Simulation summary

Task: estimate the HSE06 result for a (0 0 1) slab of manganese cobalt silicide (Mn5Co6Si) [Immm, #71] (11.9 Å film) (remark: doubtful).
Answer: work function Φ 4.27 eV

Q: What does HSE06 give for intermetallic Fe4Co3 [I4/mmm, #139]?
A: The magnetization M is 2.53 μB/atom.

Task: estimate the SevenNet-0+D3(BJ) (machine-learned potential) result for InBN2 [I-42d].
Answer: mean atomic volume 9.6 A^3/atom

Q: What does GFN1-xTB (tight binding) give for Ge3Si7C2 [Cm, #8]?
A: The mean density of states in a window of roughly ±0.4 eV centred on EF is 0.112 states/eV per atom.

Q: What does r²SCAN give for a (0 1 0) slab of strontium calcium zinc arsenide (SrCaZnAs2) [Cmc21, #36] (8.2 Å film)?
A: The electron affinity is 1.84 eV.

Q: What does LDA give for the (1 1 0) intermetallic ScV2 surface [I4/mmm, #139] (9.0 Å film)?
A: The mean density of states in a window of roughly ±0.2 eV centred on EF is 1.351 states/eV per atom.

Q: What does LDA give for a (001) slab of magnesium ruthenium oxide (MgRuO4) (about 8 Å thick ({101} on the underlying tetragonal axes), with Se for the outermost O)?
A: The mean density of states in a window of roughly ±0.2 eV centred on EF is 0.689 states/eV per atom, the spin polarization P close to the Fermi level is 18.53 % and the max. atomic spin moment ms is 0.816 Bohr magnetons.

Task: estimate the r²SCAN result for the (1 1 0) intermetallic Fe4IrAl5 surface [P4/mmm, #123] (8.2 Å film).
Answer: work function Φ 4.41 eV

Task: estimate the HSE06 result for the point defect Te_{As} (site 1 of 2) in Ga4As3Bi [C2, #5] (1 in 18) (remark: doubtful).
Answer: substitution energy 0.72 eV

Task: estimate the PBEsol result for NiAs-type NiPo.
Answer: mean density of states in a window of roughly ±0.4 eV centred on EF 0.630 states/eV per atom

Task: estimate the HSE06 result for the point defect Al_{Ge} in hafnium germanide (Hf2Ge) [I4/mcm, #140] (1 in 8).
Answer: mean density of states in a window of roughly ±0.4 eV centred on EF 0.344 states/eV per atom

Q: What does rVV10 give for a sheet of Cd2SnBr6 [C2/m] (1 layer)?
A: The ΔHf is -1.02 eV/atom.

Q: What does r²SCAN+SOC give for the (010) surface of Mg2Rh3Si [Cmmm] (6.3 Å film)?
A: The work function Φ is 4.47 eV.

Q: What does r²SCAN give for a (0 1 0) slab of indium aluminum antimonide (InAl2Sb3) [Imm2, #44] (6.7 Å film)?
A: The electron affinity is 4.78 eV.

Q: What does PBEsol give for the (0 0 1) intermetallic Ru4Ni3 surface [C2/m, #12] (7.6 Å film)?
A: The specific surface energy is 2.91 J/m^2.

Q: What does r²SCAN give for the (1 0 1) intermetallic Pd2Au2Al surface [I4/mmm, #139] (8.6 Å film)?
A: The specific surface energy is 1.51 J/m^2.

Task: estimate the r²SCAN result for the (1 0 0) intermetallic CsK2Au2 surface [Cmc21, #36] (10.3 Å film).
Answer: work function Φ 2.10 eV

Task: estimate the rVV10 result for a nanosheet of Sb6S3Se2Te4 [Cm, #8] (1 layer).
Answer: calculated Eg^dir 0.837 eV

Q: What does PBEsol give for a (11-20) slab of cesium mercury thallium chloride (CsHgTlCl6) [P312, #149] (13.7 Å film)?
A: The electron affinity is 4.94 eV.

Task: estimate the HSE06 result for the point defect Ru_{Be} in wurtzite BeO [P63mc, #186] (12.5% Ru) (remark: doubtful).
Answer: calculated widest DOS gap near the Fermi level EF 3.487 eV
Measurements on undoped BeO (wurtzite, P63mc) find a band gap of 10.6 eV.

Q: What does HSE06 give for the point defect Ga_{Cd}^{×} (site 1 of 3) in Cd3Ga2GeO8 [Cm, #8] (28-atom cell)?
A: The calculated widest DOS gap near the Fermi level EF is 1.872 eV and the calculated energy of the lowest unoccupied state relative to the highest occupied state is 0.000 eV.

Q: What does mBEEF give for the (110) surface of Ga2AlN3 [C2221] (12.7 Å film) (remark: doubtful: it includes the strain energy of another functional's geometry)?
A: The specific surface energy is 3.52 J/m^2.

Task: estimate the HSE06 result for a (0 1 0) slab of lithium zirconium oxide (Li2ZrO3) [Cmmm, #65] (9.5 Å film).
Answer: calculated E_gap 5.36 eV
When bulk Li2ZrO3 (C2/c) is measured, the smallest direct gap is 5.5 eV (powder, UV-vis diffuse reflectance).

Q: What does LDA give for MnCu2In [Fm-3m]?
A: The mean density of states in a window of roughly ±0.4 eV centred on EF is 0.398 states/eV per atom, the spin polarization P close to the Fermi level is -21.14 % and the max. atomic spin moment ms is 3.459 Bohr magnetons.

Q: What does HISS give for the (0 1 0) intermetallic ScZr2Au6 surface [C2/m, #12] (15.3 Å film)?
A: The calculated E_gap is 0.00 eV.

Task: estimate the PBEsol result for sodium gold cobalt oxide (NaAu3Co4O8) [Imm2, #44].
Answer: ΔHf -0.88 eV/atom

Task: estimate the r²SCAN result for the point defect As_{Se} in BiSeO [I4/mmm, #139] (1 in 10).
Answer: total magnetization of the cell 1 Bohr magnetons and max. atomic spin moment ms 0.185 Bohr magnetons

Task: estimate the HSE06 result for a (10-11) slab of strontium ruthenium oxide (SrRu2O6) [P-31m, #162] (6.8 Å film).
Answer: electron affinity 4.63 eV

Task: estimate the HSE06 result for the point defect B_{C} in Tl3CO3F [P63/m, #176] (1 in 4) (remark: doubtful: the k-mesh, or the interpolation on it, may be too coarse).
Answer: calculated widest DOS gap near the Fermi level EF 2.109 eV, total magnetization of the cell 0.500 Bohr magnetons and max. atomic spin moment ms 0.138 Bohr magnetons

Task: estimate the r²SCAN+SOC result for the point defect Fe_{Pt} (site 3 of 3) in intermetallic NbV4Pt5 [P4/mmm, #123] (10% Fe).
Answer: mean density of states in a window of roughly ±0.4 eV centred on EF 0.799 states/eV per atom

Task: estimate the TM result for the point defect Va_{In}^{×} in nickel indium carbide (Ni6In2C) [Fm-3m, #225] (36-atom cell).
Answer: mean density of states in a window of roughly ±0.4 eV centred on EF 0.509 states/eV per atom

Task: estimate the r²SCAN result for the (1 0 0) CuGe2P3 surface [Imm2, #44] (7.6 Å film).
Answer: ionization energy 5.14 eV